Calculated properties

Q: What does CHGNet 0.3.0 (machine-learned potential) give for strontium zirconium oxide in P4mm?
A: The lowest zone-center optical phonon frequency (negative if imaginary) is 61.70 cm⁻¹.

Task: estimate the SevenNet-0 (machine-learned potential) result for TiZrHf<sub>2</sub>O<sub>8</sub> in Pmm2.
Answer: cell volume per atom 11 Å^3/atom

Task: estimate the rigid-ion Morse (force field) result for Zn<sub>3</sub>MgO<sub>4</sub> in Cm (+2.4% biaxial strain in (100), no Poisson relaxation).
Answer: strain-induced change in total energy 13.16 meV atom⁻¹ and avg. in-plane stress (+ = tension) 7.057 GPa

Task: estimate the TPSS result for CoNi3B2 in Fmm2.
Answer: net magnetization 0.2 μ_B/atom

Task: estimate the DFT (PBEsol) result for MnRuCo2Pb2 in P-3m1.
Answer: net magnetization 0.9 μ_B/atom

Task: estimate the r2SCAN meta-GGA result for AlGa<sub>5</sub>P<sub>3</sub>As<sub>3</sub> in Pmm2.
Answer: calculated lowest direct band-gap energy E<sub>dir</sub> 1.700 eV

Task: estimate the PBE+U result for ZnFe<sub>3</sub>Rb<sub>2</sub>F<sub>12</sub> in C2/m.
Answer: calculated gap between occupied and unoccupied bands at the sampled k-points (may overestimate the band gap, reported as 0 below 0.1 eV) 0.00 eV

Q: What does DFT (PBEsol) give for manganese diboride in P6/mmm (at p = 10 GPa)?
A: The net magnetization is 0.0 μ_B/atom.
When MnB2 (AlB2 type, P6/mmm) at ambient pressure is measured, the saturation moment per atom is 0.0633 μB.

Q: What does PBE+D3 give for Al<sub>2</sub>PAs in P3m1 (-3% (11-20) biaxial strain)?
A: The cell volume per atom is 21 Å^3/atom.

Q: What does DFT (PBE) give for Ir<sub>2</sub>Sr in Fd-3m?
A: The electronic density of states near the Fermi level (within about 0.2 eV) is 1.077 states/eV per atom.

Task: estimate the rSCAN result for ZrHfN<sub>2</sub> in P-6m2 (-3.6% (0001) biaxial strain).
Answer: electronic density of states near the Fermi level (within about 0.2 eV) 0.282 states/eV per atom

Q: What does DFT (PBE) give for rutile TaO2 in P42/mnm?
A: The electronic density of states near the Fermi level (within about 0.2 eV) is 0.407 states/eV per atom.

Task: estimate the MACE-MPA-0 (machine-learned potential) result for hafnium(IV) telluride in P-3m1 (remark: doubtful: it includes the strain energy of another functional's geometry).
Answer: E<sub>form</sub> -0.8 eV/atom

Q: What does DFT-LDA give for BaPbZr2O6 in Pmm2 (+1.5% biaxial strain in the (001) plane)?
A: The CBM effective mass is 0.70 m0.

Task: estimate the DFT (PBEsol) result for glaserite NaK<sub>3</sub>S<sub>2</sub>O<sub>8</sub> (+2.4% (10-10) biaxial strain) (remark: without LO-TO splitting).
Answer: ω<sub>max</sub>(Γ) 1150 cm⁻¹

Task: estimate the LAK result for Ag2CdPb in F-43m.
Answer: electronic density of states near the Fermi level (within about 0.2 eV) 0.364 states/eV per atom and average Fermi velocity 10.32 10⁵ m/s

Task: estimate the MACE-MPA-0 (machine-learned potential) result for OsCa<sub>2</sub>H<sub>6</sub> in Fm-3m.
Answer: bulk modulus B 61 GPa

Task: estimate the DFT (PBEsol) result for TaTiSi<sub>4</sub> in F222 (under uniaxial strain of +1.5% in the [100] direction).
Answer: electronic density of states near the Fermi level (within about 0.2 eV) 0.252 states/eV per atom, strain-induced change in total energy 3.418 meV atom⁻¹ and σ<sub>uniaxial</sub> (tensile > 0) 5.177 GPa

Q: What does DFT-LDA give for NaCl-type lanthanum monoarsenide (at p = 1 GPa) (remark: doubtful)?
A: The electronic density of states near the Fermi level (within about 0.2 eV) is 0.127 states/eV per atom.

Q: What does AM05 give for NbN in P63mc?
A: The cell volume per atom is 13 Å^3/atom.
Experiment gives NbN (Fm-3m) a volume of 10.57 Å³/atom (diffraction).

Q: What does PET-OMat-S (machine-learned potential) give for NiPtRu<sub>2</sub> in P3m1?
A: The bulk modulus B is 249 GPa.

Task: estimate the DFT (PBE) result for TiTa2V5C4 in P3m1 (remark: doubtful: it includes the strain energy of another functional's geometry).
Answer: E<sub>form</sub> -0.5 eV/atom

Q: What does DFT-LDA give for a sheet of InSbSe3 (on the lattice of BiSbSe3) (remark: doubtful)?
A: The electron affinity (EA) is 5.4 eV.

Q: What does LAK give for HfTiB4 in P6/mmm?
A: The cell volume per atom is 9 Å^3/atom.

Task: estimate the MACE-MPA-0+D3(BJ) (machine-learned potential) result for Sb<sub>4</sub>S<sub>3</sub>Te<sub>3</sub> in C2/m (+1% (001) biaxial strain).
Answer: cell volume per atom 29 Å^3/atom

Q: What does DFT (PBEsol) give for Sc2GaN3 in P4/mmm (on the lattice of Sc2AlN3)?
A: The mean nearest-neighbor separation is 2.144 Å and the mean distance d<sub>avg</sub> of the 6 nearest atoms from the Ga site is 2.170 Å.

Q: What does DFT (PBEsol) give for Ta<sub>2</sub>PSbS<sub>2</sub> in Cm (remark: doubtful: it includes the strain energy of another functional's geometry)?
A: The E<sub>form</sub> is -0.7 eV/atom.

Task: estimate the r2SCANh+D4 result for Cu2In2S3Se in C2 (+1% uniaxial strain along [010], other dimensions held).
Answer: calculated bandgap 0.9 eV
In the lab, CuInS1.5Se0.5 (alloy, I-42d) shows a band gap of 1.3 eV (film, spray pyrolysis).

Q: What does TPSS give for GeSi<sub>6</sub> in R3m (-1% (0001) biaxial strain) (remark: doubtful: a label or description may not fit the structure that was computed)?
A: The CBM effective mass is 0.26 m0.

Task: estimate the PBE+D3(BJ) result for tin ditelluride in Fd-3m (+3% (001) biaxial strain).
Answer: electronic density of states near the Fermi level (within about 0.4 eV) 0.655 states/eV per atom and avg. in-plane stress (+ = tension) 0.860 GPa

Task: estimate the DFT (PBEsol) result for Si<sub>5</sub>GeN<sub>8</sub> in Pm (uniaxially strained by +3% along [100], zero transverse strain).
Answer: calculated lowest direct band-gap energy E<sub>dir</sub> 3.786 eV

Q: What does DFT (PBE) give for face-centered cubic metallic rhodium?
A: The elastic stiffness coefficient c<sub>44</sub> is 179.9 GPa.
As measured, it has a C44 of 184 GPa (single crystal).